DFT results

crystal; symmetry; system; method; remark; result; measured
As2Se3; C2/m; C_As center (3-fold site), site fraction 1/12; HSE06 hybrid DFT; -; "theoretical widest gap in the density of states around E_F 0.427 eV; theoretical electronic gap between occupied and empty levels 0.000 eV"; undoped As2Se3 (amorphous): optical gap = 1.8 eV (bulk glass)
Al2TeSe4; I4/m; Cl_Se center, site fraction 1/16; PBEsol+SOC; -; "theoretical widest gap in the density of states around E_F 0.329 eV; theoretical electronic gap between occupied and empty levels 0.329 eV"; -
tetragonal SiS2; -; Nb_Si center, site fraction 1/8; HSE06 hybrid DFT; -; "theoretical widest gap in the density of states around E_F 1.770 eV; theoretical electronic gap between occupied and empty levels 1.770 eV; total magnetic moment per cell 1 μB; maximum local spin moment 0.625 μB"; -
ZnGaNO; Pca2_1; -; r²SCAN50; -; "theoretical widest gap in the density of states around E_F 5.801 eV; theoretical electronic gap between occupied and empty levels 5.801 eV"; -
K3Ta2BiO9; P-3m1; -; HSE06 hybrid DFT; -; "theoretical widest gap in the density of states around E_F 3.078 eV; theoretical electronic gap between occupied and empty levels 3.078 eV"; -
2H-WSe2; P63/mmc; Ru substituting for W, 1 in 8; rev-vdW-DF2; doubtful: the moment doesn't fit the electron count, so bands are partly filled on this k-mesh; "theoretical widest gap in the density of states around E_F 0.515 eV; theoretical electronic gap between occupied and empty levels 0.000 eV"; undoped WSe2 (layer-type, P63/mmc): band gap = 1.2 eV
Ge4Si; C2/m; neutral V_Ge center (site 4 of 4), calculated in a cell of 30 atoms; mBJ; -; "theoretical widest gap in the density of states around E_F 0.431 eV; theoretical electronic gap between occupied and empty levels 0.000 eV"; undoped Ge0.8Si0.2 (alloy, Fd-3m): band gap = 0.86 eV (single crystal)
LiSrCuF6; P312; neutral F vacancy, 27-atom cell; TM; doubtful; theoretical widest gap in the density of states around E_F 2.649 eV; -
Pb3SSeTe; P3m1; Br substituting for Se (site 2 of 2), 1 in 6; r²SCAN+rVV10; -; "theoretical widest gap in the density of states around E_F 0.721 eV; theoretical electronic gap between occupied and empty levels 0.000 eV"; -
Cs4In2SeCl9; Cm; far configuration; HSE06 hybrid DFT; doubtful; theoretical widest gap in the density of states around E_F 1.576 eV; -
SrZnO2; R-3m; S_O center, site fraction 1/14; mBJ; -; "theoretical widest gap in the density of states around E_F 3.650 eV; theoretical electronic gap between occupied and empty levels 3.650 eV"; SrZnO2 (Pnma): band gap = 3.95 eV (nanostructure, optical absorption edge)
TiO2-II; Pbcn; -; HSE06 hybrid DFT; -; "theoretical widest gap in the density of states around E_F 4.195 eV; theoretical electronic gap between occupied and empty levels 4.195 eV"; TiO2 (Pbcn): band gap = 3.18 eV (powder, nanostructure, valence-loss EELS and UV-VIS diffuse reflectance)
BaGa4O7; Pmn2_1; -; HSE06 hybrid DFT; -; "theoretical widest gap in the density of states around E_F 4.640 eV; theoretical electronic gap between occupied and empty levels 4.640 eV"; -
CdP2; Pna2_1; Cu_P center (site 1 of 2), site fraction 1/16; GW (G₀W₀@r²SCAN); -; "theoretical widest gap in the density of states around E_F 1.456 eV; theoretical electronic gap between occupied and empty levels 1.456 eV"; undoped CdP2 (phase not stated): band gap = 1.93 eV (approximate)
LaTaN2O; Pmc2_1; P_N center (4-fold site), site fraction 1/16; HSEsol; -; "theoretical widest gap in the density of states around E_F 1.572 eV; theoretical electronic gap between occupied and empty levels 1.572 eV"; undoped LaTaN2O (perovskite): optical gap = 2.0 eV (powder, from absorption onset wavelength, diffuse reflectance)
LiLa2FeO6; R-3; -; B1WC; not the ground state; "theoretical widest gap in the density of states around E_F 2.137 eV; theoretical electronic gap between occupied and empty levels 2.137 eV; maximum local spin moment 2.563 μB"; -